Calculated properties

| Compound | Symmetry | Case | Theory | Remark | Result | lab value |
|---|---|---|---|---|---|---|
| SiMoO5 | C2/c | - | HSE06 | - | mean distance from Mo to its 6 nearest neighbours 1.883 Å | - |
| HgTe (mercury telluride) | P3$_2$21 | - | PBEsol | - | volume 29.8 Å³/atom | HgTe (F-43m): volume = 33.70 Å³/atom (diffraction) |
| CsTl$_2$NbSe$_4$ (cesium thallium niobium selenide) | I-42m | - | r2SCAN | doubtful | electron effective mass 1.13 m_e | - |
| BaSbO$_3$ | R-3 | - | PBEsol | without LO-TO splitting | highest zone-center phonon 568 cm-1 | BaSbO3 (breathing-distorted cubic perovskite, Fm-3m): highest zone-centre phonon = 672 cm⁻¹ (powder, Raman scattering) |
| ordered Cd$_{0.5}$Hg$_{0.5}$Se | R3m | - | LDA | doubtful: it includes the strain energy of another functional's geometry | formation energy -0.12 eV/atom | - |
| Pb2Be2SSe3 | P3m1 | - | PBEsol | - | lowest optical phonon at the zone centre (negative if imaginary) -26.30 cm⁻¹ | - |
| hexagonal Mg$_3$BN$_3$ | - | -1.5% biaxial strain in the (0001) plane | HSE06 | - | lattice constant a 3.480 Å; lattice constant c 16.13 Å; density 2.468 g/cm³; mean distance to the nearest neighbour 1.731 Å; shortest distance from N to its first shell of neighbours 1.335 Å; longest distance from N to its first shell of neighbours 2.048 Å | Mg3BN3 (hexagonal, Mg3BN3(I), low-pressure phase, P63/mmc): density = 2.39 g/cm³; unstrained Mg3BN3 (P63/mmc): a = 3.545, c = 16.035 Å (diffraction) |
| W-Cu-Al compound WCu$_4$Al$_3$ | P4/mmm | - | EAM (force field) | - | elastic constant C44 57.17 GPa; Poisson's ratio (Hill average) 0.367; longitudinal speed of sound in a polycrystal 4.495 km/s; transverse speed of sound in a polycrystal 2.059 km/s; elastic Debye temperature 284.4 K | - |
| tetradymite (Bi2Te2S) | R-3m | - | vdW-DF-cx | doubtful: it includes the strain energy of another functional's geometry | formation energy -0.33 eV/atom | - |
| GaAl$_5$SbAs$_5$ | P3m1 | - | PBEsol | - | volume 23.8 Å³/atom | - |
| CuTl$_3$Sb$_2$Te$_2$ | P-4m2 | - | r2SCAN | - | density 7.072 g/cm³; mean distance to the nearest neighbour 2.780 Å; lattice constant a 4.624 Å; lattice constant c 12.91 Å; mean distance from the Tl site to its 4 nearest neighbours 2.894 Å | - |
| SOF2 | Pca21 | - | LDA | doubtful: it relaxed to a cell whose proportions differ from the given one's by over 8% | volume 12.4 Å³/atom | - |
| Ca-Au-Ga compound Ca$_2$AuGa$_3$ | Cm | -1.6% uniaxial strain along [001] | HSE06 | - | density of states within about 0.2 eV of the Fermi level 0.300 states/eV per atom; energy relative to the unstrained cell 1.418 meV/atom; uniaxial stress, positive in tension -1.431 GPa | - |
| Ba$_3$Ga$_2$O$_6$ (barium gallium oxide) | I4/mmm | - | r2SCAN | without LO-TO splitting | highest zone-center phonon 600 cm-1 | - |
| Ni$_2$Te (nickel telluride) | Cmcm | +1% biaxial strain in the (010) plane | rVV10 | - | density of states within about 0.2 eV of the Fermi level 1.240 states/eV per atom; energy relative to the unstrained cell 0.991 meV/atom; mean in-plane stress, positive in tension 0.774 GPa | - |
| Ga$_5$AlN$_4$As$_2$ | P3m1 | - | PBEsol | without LO-TO splitting | highest zone-center phonon 610 cm-1 | - |
| ordered Hf$_{0.5}$Zr$_{0.5}$V$_5$ | C2/m | +1.6% biaxial strain in the (001) plane, other dimensions held | PBEsol | - | density of states within about 0.4 eV of the Fermi level 1.654 states/eV per atom; energy relative to the unstrained cell 7.395 meV/atom; mean in-plane stress, positive in tension 5.048 GPa | - |
| Ag2 S1 Se1 Sn1 Te1 | Cc, monoclinic | - | HISS | - | electron effective mass 0.14 m_e | - |
| ordered Mo$_{0.5}$W$_{0.5}$Co$_3$ | Cmmm | - | r2SCAN | - | calculated band gap 0.00 eV | - |
| Sr2PtNi3 | R-3m | - | PBEsol | - | lowest optical phonon at the zone centre (negative if imaginary) 88.63 cm⁻¹ | - |
| Sr-Ru-Ga compound SrRu$_2$Ga$_3$ | P6/mmm | on the lattice of CaRu2Ga3 | HSE06 | - | calculated band gap 0.00 eV | - |
| Cd2AsBr | I-42d, #122 | - | PBEsol | - | bulk modulus 35 GPa | - |
| Sc$_2$AlN$_3$ (scandium aluminum nitride) | C2/m | - | r2SCAN | - | calculated band gap 0.73 eV | - |
| Al$_5$N$_2$P$_3$ | R3m | - | r2SCAN | - | hole mass (harmonic mean over directions) 0.438 m_e | - |